How well do first-principles methods describe orthorhombic Na2CrO4 (Cmcm)?

Cohesive energy: measured: 2950.1 kJ/mol, or 4.368 eV per atom (298 K) | calculated: PBE 4.65 eV/atom
Formation energy: measured: -1360.2 kJ/mol, or -2.0139 eV/atom (formation enthalpy); -1334.3 kJ/mol, or -1.9756 eV/atom (formation enthalpy, orthorhombic, 298 K) | calculated: revTPSS -1.894 eV/atom; PBE -1.963 eV/atom; PBE+U -2.024 eV/atom
Density: measured: 2.72 g/cm³; 2.723 g/cm³ (orthorhombic, 298 K) | calculated: PBE+U 2.68 g/cm³; PBE 2.68 g/cm³; revTPSS 2.73 g/cm³
Volume: measured: 13.84 Å³/atom (diffraction) | calculated: revTPSS 14.1 Å³/atom; PET-OMat-S (machine-learned potential) 14.32 Å³/atom; PBE+U 14.36 Å³/atom; PBE 14.35 Å³/atom